Calculated properties

r²SCAN gives AuPt (P-6m2) (remark: without LO-TO splitting) a highest Γ-point phonon frequency of 124 1/cm.
SOGGA gives BaSr2NiO4 (C2/c) a formation enthalpy of -2.19 eV per atom.
LDA gives ordered PbGe0.25Sn0.75 (Cmm2) a min. optical phonon freq. at Γ (imag. as negative) of 20.66 1/cm.
LDA gives Pb7SnS8 (Fm-3m) a min. optical phonon freq. at Γ (imag. as negative) of 19.33 1/cm.
HISS+SOC predicts that InAl2BAs4 (Amm2) has a theoretical band gap of 0.86 eV.
HSE06 gives ordered Cd0.2Hg0.4Zn0.4Se (I-4m2) (under biaxial strain of -2% in the (001) plane) a theoretical minimum direct band gap of 0.923 eV.
PBEsol gives NbZr5C6 (P-3m1) a bulk modulus B0 of 250 GPa.
r²SCAN predicts that RbLi2SbBr6 (R-3) (-0.8% biaxial strain in the (0001) plane) has a volume of 34.2 Å³ per atom.
SOGGA gives SrSF (C2/m) (remark: without LO-TO splitting) a highest Γ-point phonon frequency of 513 1/cm.
BEEF-vdW gives TaNb2VC4 (P3m1) a theoretical band gap of 0.00 eV.
OFR2 gives W3Cr (Fm-3m) a volume of 14.7 Å³ per atom.
HSE06 predicts that Lu6P3TeSe2 (C2/m) (remark: without LO-TO splitting) has a highest Γ-point phonon frequency of 343 1/cm.
BEEF-vdW predicts that V2MoZn (Immm) has a volume of 14.3 Å³ per atom.
HSE06 gives Ca2AgAu5Ga4 (Immm) a density of electronic states g(E) within roughly 0.4 eV on either side of the Fermi level of 0.286 states/eV per atom, a frequency of the highest optical mode at Γ in the computed cell of 225.8 1/cm and a mixing energy relative to CaAg3Ga2 and CaAu3Ga2 in the Cmmm structure of -12.51 meV/atom.
r²SCAN predicts that BaSrCaFeS6 (F-43m) has a ρ_calc of 3.615 g/cm³, an average distance from each atom to its closest neighbor of 2.543 angstrom, a unit-cell edge length a of 9.806 angstrom and an average distance from the S site to its first coordination shell of 2.264 angstrom.
PBEsol+D3(BJ) gives NaLaTe2 (R-3m) a bulk modulus B0 of 35 GPa.
r²SCAN predicts that TiGeO4 (P2/c) has a min. optical phonon freq. at Γ (imag. as negative) of 166.2 1/cm, a lattice thermal conductivity at room temperature, averaged over x, y and z of 10.35 W/(m·K) and a Tr(κL)/3 at room temperature with zero isotopic mass variance of 10.46 W/(m·K).
PBEsol predicts that TiTaCo2Si2 (Amm2) (-3.6% biaxial strain in the (010) plane, other dimensions held) has a density of electronic states g(E) within roughly 0.2 eV on either side of the Fermi level of 0.714 states/eV per atom, an E_strain of 46.45 meV/atom and an average in-plane stress (tensile positive) of -17.65 GPa.
PBEsol gives Cu2P (Fm-3m) an elastic-constant Debye temperature TD of 397.4 K.
QSGW predicts that carbon dioxide (CO2) (R-3m) (pressurized to 3 GPa) has a theoretical minimum direct band gap of 13.19 eV.
PBEsol gives Al3NPAs (P3m1) (under biaxial strain of -0.5% in the (11-20) plane) (remark: without LO-TO splitting) a highest Γ-point phonon frequency of 672 1/cm.
HSE06 predicts that LiSb3O4Cl2 (Amm2) (under biaxial strain of +1% in the (100) plane) has a theoretical band gap of 2.93 eV.
Experimentally, SiO2 (P3221) has a volume of 12.58 Å³/atom (298 K, diffraction). rigid-ion Morse (force field) gives silicon(IV) oxide (SiO2) (Ibam) a volume of 12.1 Å³ per atom.
Measurements on unstrained GeO2 (rutile, P42/mnm) find a band gap of 4.68 eV. LDA (VWN) gives argutite (germanium oxide) (uniaxial [001] strain of +1.6%, laterally clamped) a theoretical band gap of 1.33 eV.